First-principles data

TiSnSe4 (P3m1) (at 1.5 GPa) was studied in PBE+D3(BJ), where its atomic volume equals 22.5 Å3/atom.
Within DFT (PBE), HfWN2 (P-6m2) is found to have an elastic modulus C13 of 190.3 GPa, an elastic modulus C33 of 416.2 GPa, an elastic modulus C44 of 144.9 GPa, a Poisson's ratio (Hill) of 0.277, an isotropic aggregate VP of 5.795 km s⁻¹ and a S-wave velocity of the polycrystalline material of 3.220 km s⁻¹.
A two-dimensional crystal of HfSnS2Se2 (in-plane εxx = εyy = -1.5%) was studied in DFT-LDA, where its near-Fermi-level density of states (DOS, window half-width ≈ 0.2 eV) equals 0.194 states/eV per atom, its elastic strain energy equals 4.933 meV atom⁻¹ and its average in-plane stress (tensile positive) equals -1.375 N/m.
MgAl2O4 (R3m) (-1.5% biaxial strain in the (0001) plane, other dimensions held) was studied in DFT (PBE), where its εs equals 8.4. Measurements on unstrained MgAl2O4 (spinel, Fd-3m) find a static permittivity of 8.4.
Within DFT (PBEsol), Li5PS4Cl2 (Amm2) is found to have an εs of 10.7.
CaSO4 (F-43m) (+2% axial strain in the [111] direction) was studied in RPBE, where its elastic strain energy equals 0.923 meV atom⁻¹ and its uniaxial stress σ (positive in tension) equals 0.549 GPa.
Within vdW-DF-cx, MgCdSSe (P3m1) is found to have an atomic volume of 26.2 Å3/atom.
Na3ScF2Cl4 (I4/mmm) was studied in DFT (PBE) (remark: doubtful), where its harmonic average of the effective mass of holes over crystal directions equals 3.516 m_0.
Within PET-OMAD-S (machine-learned potential), SiZrCN (P4/mmm) is found to have a polycrystalline shear modulus in the Voigt-Reuss-Hill approximation of 138.0 GPa, a Hill Young's modulus EH of 333.7 GPa, an elastic modulus C11 of 566.4 GPa, an elastic modulus C12 of 68.02 GPa, an elastic modulus C13 of 65.13 GPa and an elastic modulus C33 of 281.7 GPa.
Within DFT (PBEsol), a two-dimensional crystal of NbS2 (in-plane εxx = εyy = +6%) is found to have a mean nearest-neighbour distance of 2.513 Å, a distance between the outermost atomic planes of 2.993 Å, a shortest center-to-vertex distance in the S coordination polyhedron of 2.513 Å and a first-shell S bond distance (max.) of 2.513 Å.
Within PET-OMat-S (machine-learned potential), MgCr4O8 (F-43m) (under biaxial strain of +1% in the (001) plane, other dimensions fixed) is found to have an elastic strain energy of 1.700 meV atom⁻¹ and a mean biaxial stress (tension positive) of 2.369 GPa.
HfSiC2 (R3m) was studied in SevenNet-l3i5 (machine-learned potential) (remark: without LO-TO splitting), where its highest-frequency Γ mode without LO–TO splitting equals 800 cm^-1.
Within SCAN, Cd2Sc2InGaO8 (C2/m) (-3% isotropic strain within the (010) plane) is found to have an average electron effective mass of 0.27 m_0.
moncheite (PtTe2) was studied in r2SCAN+rVV10, where its near-Fermi-level density of states (DOS, window half-width ≈ 0.2 eV) equals 0.383 states/eV per atom.
rock-salt LaAs (Fm-3m) (-1% biaxial strain in the (001) plane) was studied in DFT (PBEsol), where its atomic volume equals 28.1 Å3/atom. Experimentally, unstrained LaAs (Fm-3m) has a volume of 29.09 Å³/atom (diffraction).
Within PBE0@PBE, Cd2SSe (P3m1) (under uniaxial strain of +1.5% in the [11-20] direction, other dimensions fixed) is found to have a calculated E_gap of 2.28 eV.